First-principles data

DFT-PBEsol gives VRh8 (I4/mmm, No. 139) a volume of 13.4 Å³/atom.

DFT-PBEsol gives MgY2Ni4Ge3 (P-4m2, No. 115) a formation energy of -0.66 eV/atom.

Measurements on BaSnO3 (Pm-3m) at ambient pressure find a volume of 13.87 Å³/atom (diffraction). DFT (LDA) predicts that cubic barium tin oxide (P = 2 GPa) has a volume of 13.4 Å³/atom.

r2SCAN+D3(BJ) gives C12H10Cl2ZnN2O4 (P-1, No. 2) (lattice parameters set to C12H10Cl2HgN2O4 values) (remark: doubtful) a hole mass (harmonic mean over directions) of 3.785 m_e.